{"formula": "β-Ga2O3", "sg": "C2/m", "xc": "GW (G0W0@r²SCAN)", "calculated E_gap [eV]": 4.55, "experiment": "band gap = 4.6 eV (β)"}
{"formula": "Na₂GeTeO₆", "sg": "R-3", "xc": "hybrid DFT (HSE06)", "calculated min. direct gap [eV]": 2.568}
{"formula": "titanium selenide Ti₂Se", "sg": "P6₃/mmc", "xc": "mBEEF", "ΔEf [eV atom⁻¹]": -0.72}
{"formula": "TlInSeCl6", "sg": "I-4", "xc": "GW (G0W0@r²SCAN)", "calculated min. direct gap [eV]": 4.143}
{"formula": "copper indium antimonide CuIn₄Sb", "sg": "C2/m", "case": "with the lattice vectors of AgIn₄Sb", "xc": "HISS+SOC", "DOS within ~0.2 eV of EF [states/eV per atom]": 0.387}
{"formula": "barium iron carbide BaFe₂C₂", "sg": "I4/mmm", "case": "-3% (001) biaxial strain", "xc": "DFT-PBEsol", "cell volume per atom [Å³/atom]": 13.0}
{"formula": "Mg₂GaAsN₄", "sg": "Pmn2₁", "xc": "PET-MAD-S 1.6 (machine-learned potential)", "ΔEf [eV atom⁻¹]": -0.67}
{"formula": "h-BN-type magnesia", "xc": "TPSSh", "calculated min. direct gap [eV]": 4.337, "experiment": "MgO (Fm-3m): band gap = 7.77 eV (reflectance)"}
{"formula": "LaMgNi2Ga2", "sg": "P-3m1", "case": "at 9 GPa", "xc": "DFT (r2SCAN)", "remark": "without LO-TO splitting", "highest optical phonon frequency at Γ [cm^-1]": 342}
{"formula": "antifluorite dimagnesium silicide", "case": "[111] axis strained uniaxially by +2%", "xc": "LDA (VWN)", "remark": "doubtful: the gap is so narrow that the bands may be crossed or inverted", "calculated E_gap [eV]": 0.08, "experiment": "unstrained Mg2Si (antifluorite, Fm-3m): band gap = 0.77 eV (0 K, indirect)"}
{"formula": "AgAsO₂", "sg": "P2₁/m", "xc": "DFT-PBEsol", "average nearest-neighbor distance around Ag (CN = 2) [Å]": 2.119}
{"formula": "ZrNi2Si2", "sg": "I4/mmm", "xc": "DFT (r2SCAN)", "DOS within ~0.2 eV of EF [states/eV per atom]": 0.546, "direction-averaged ωp [eV]": 5.357, "free-carrier plasma energy in the ab plane [eV]": 4.675, "c-axis Drude plasma frequency [eV]": 6.510, "orientation-averaged ρλ product [10⁻¹⁶ Ω m²]": 9.644, "in-plane ρ0 × λ (⊥ c) [10⁻¹⁶ Ω m²]": 11.71}
{"formula": "Mg3Y2Sc", "sg": "P4/mmm", "xc": "PET-OMAD-S (machine-learned potential)", "second-order elastic constant C44 [GPa]": 42.37, "Hill-averaged Poisson ratio": 0.279}
{"formula": "In4P3Sb", "sg": "I-42m", "xc": "DFT (r2SCAN)", "calculated min. direct gap [eV]": 0.596}
{"formula": "intermetallic Co₂NiIn₂", "sg": "R3m", "xc": "DFT-PBEsol", "incompressibility [GPa]": 130}
{"formula": "intermetallic Hf₂TaSn", "sg": "Cmcm", "xc": "DFT-PBEsol", "ΔEf [eV atom⁻¹]": -0.24}
{"formula": "ThNF (thorium nitride fluoride)", "sg": "R-3m", "case": "+2.25% (0001) biaxial strain", "xc": "DFT-PBEsol", "lowest optical phonon frequency at Γ (imaginary shown as negative) [cm^-1]": 97.30}
{"formula": "CsSbSTe", "sg": "R3m", "xc": "DFT (LDA)", "incompressibility [GPa]": 38}
{"formula": "B₅N₂P₂As", "sg": "Cm", "xc": "hybrid DFT (HSE06)", "ΔEf [eV atom⁻¹]": -0.27}
{"formula": "Mo3RuCN3", "sg": "Pm", "xc": "hybrid DFT (HSE06)", "cell volume per atom [Å³/atom]": 10.0}
{"formula": "In₂Ga₂Se₂STe", "sg": "Cm", "xc": "DFT (r2SCAN)", "remark": "doubtful: it includes the strain energy of another functional's geometry", "ΔEf [eV atom⁻¹]": -0.61}
{"formula": "In₂Al₂NSb₃", "sg": "P3m1", "xc": "DFT (r2SCAN)", "remark": "without LO-TO splitting", "highest optical phonon frequency at Γ [cm^-1]": 514}
{"formula": "MgZn₅S₄Te₂", "sg": "P3m1", "xc": "PET-MAD-S 1.6 (machine-learned potential)", "incompressibility [GPa]": 60}
{"formula": "In₂AlAs₂Bi", "sg": "Cm", "case": "with the lattice vectors of In₂AlAs₂Sb", "xc": "DFT (r2SCAN)", "remark": "without LO-TO splitting", "highest optical phonon frequency at Γ [cm^-1]": 353}
{"formula": "MgPbP2", "sg": "I-42d", "xc": "DFT-PBEsol", "incompressibility [GPa]": 53}
{"formula": "InAl₂P₂As", "sg": "I-4m2", "xc": "WC", "calculated E_gap [eV]": 1.41}
{"formula": "intermetallic AgCu", "sg": "P6₃/mmc", "case": "with the lattice vectors of SnCu", "xc": "PET-OMat-S (machine-learned potential)", "remark": "without LO-TO splitting", "highest optical phonon frequency at Γ [cm^-1]": 183}
{"formula": "CaTiF₆ (calcium fluorotitanate)", "sg": "C2/m", "xc": "DFT-PBEsol", "remark": "without LO-TO splitting", "highest optical phonon frequency at Γ [cm^-1]": 641}
{"formula": "Cd₂ZnSe₂Te", "sg": "I-4m2", "xc": "DFT (LDA)", "calculated E_gap [eV]": 0.26}
{"formula": "intermetallic V₆CuNi", "sg": "Pm-3", "xc": "DFT-PBEsol", "calculated E_gap [eV]": 0.00}
{"formula": "stannite Cu₂CdSiTe₄", "sg": "I-42m", "xc": "PET-MAD-S 1.6 (machine-learned potential)", "remark": "without LO-TO splitting", "highest optical phonon frequency at Γ [cm^-1]": 345}
{"formula": "intermetallic Ir₃Ga", "sg": "P4/mmm", "xc": "DFT (LDA)", "DOS within ~0.2 eV of EF [states/eV per atom]": 0.852, "mean magnitude of the group velocity on the Fermi surface [10⁵ m/s]": 4.401}